Simulation summary

CSi7 in I-42m | GFN1-xTB (tight binding) | volume per atom 18.7 Å^3/atom
Nb2WCN2 in P3m1 | PET-MAD-S 1.6 (machine-learned potential) | volume per atom 10.8 Å^3/atom
WTaGe2Si2 in P4mm | DFT-PBEsol | volume per atom 14.6 Å^3/atom
RbYTe2 in R-3m | DFT (LDA) | volume per atom 34.7 Å^3/atom
Tl in P63/mmc, at 1 GPa | PET-OMat-S (machine-learned potential) | volume per atom 30.4 Å^3/atom [measured: Tl (P63/mmc) at ambient pressure: volume = 28.57 Å³/atom (297 K, diffraction)]
ordered K0.5Li0.5F in P4/mmm | DFT-r2SCAN | volume per atom 15.1 Å^3/atom
tetragonal SrWO4 | DFT-PBEsol | volume per atom 14.5 Å^3/atom
α-GeTe in R3m | DFT-r2SCAN | volume per atom 27.9 Å^3/atom [measured: GeTe (Fm-3m): volume = 26.81 Å³/atom (diffraction)]